Compound; Symmetry; Theory; Static dielectric constant κ; expt.
ordered In0.25Al0.75N; Cm; r2SCANh; 8.9; -
Ca2MgO3; P-3m1; r2SCAN0; 12.7; -
monoclinic MoY2O6; -; DFT-HSE06; 17.4; -
Mg2MnSnO6; R3; r2SCAN, with HSE06's ε∞; 11.6; -
zircon scandium orthovanadate; -; r2SCANh; 17.1; -
Ba3SeO6; R-3; r2SCANh; 17.9; -
M'-type dysprosium orthotantalate; -; r2SCAN0; 14.6; static permittivity = 19.9 (M'-type fergusonite, P2/a, ceramic, 300 K, infrared reflectivity fit)
chalcopyrite BeSiP2; -; DFT-r2SCAN; 9.8; -
GdScO3; Pnma; r2SCAN, with HSE06's ε∞; 25.7; static permittivity = 23.8 (capacitance at room temperature)
ordered Mg0.25Hg0.25Zn0.5S; I-4; r2SCANh; 9.6; -
Mo2TaO6; P42/mnm; DFT-HSE06; 30.1; -
orthorhombic TiGd2O5; -; r2SCAN+U, with HSE06's ε∞; 15.4; -
La4Sr3O9; Cc; DFT-HSE06; 27.0; -
HgAg2GeTe3S; Cm; r2SCAN+rVV10; 16.4; -
Sr2Ge3O8; C2/m; r2SCAN0; 10.5; -
bismuth metasilicate; Cmc21; r2SCANh; 35.4; static permittivity = 30 (orthorhombic)
GaSCl; Pca21; r2SCAN+rVV10; 6.8; -
calcium indium oxide; P21/c; r2SCANh; 13.8; -
Zn2CdTe3; Imm2; HSEsol; 10.0; -
wurtz-stannite CdLi2GeO4; -; DFT-r2SCAN; 7.2; -
zinc diazide; C2; r2SCANh; 4.9; -
indium(II) selenide; R3m; HSE06+D3; 9.7; static permittivity = 7.6 (layered, along c, reflectivity)
WMn3O6; R-3; r2SCAN+U+rVV10, with HSE06's ε∞; 29.2; -
NiMnSc2O6; P21/c; r2SCAN, with HSE06's ε∞; 20.8; -
barium metatantalate; Pbam; DFT-HSE06; 45.5; BaTa2O6 (phase not stated): static permittivity = 22 (film)
SnZn2S4; I-4; r2SCANh; 8.6; -
CuLuS2; P3m1; r2SCANh; 13.1; -
zinc-blende ZnS; F-43m; HSEsol; 8.1; static permittivity = 8.6 (β, 300 K)
CaC2-type barium dioxide; -; r2SCANh; 13.4; static permittivity = 10.7 (C11, at 2 MHz)
MgTe; F-43m; DFT-r2SCAN; 7.3; MgTe (β, wurtzite, P63mc): static permittivity = 6.1
Al3AgAs2Te2; P-4m2; DFT-HSE06; 9.6; -
CdMg2O3; P-3m1; r2SCAN0; 12.2; -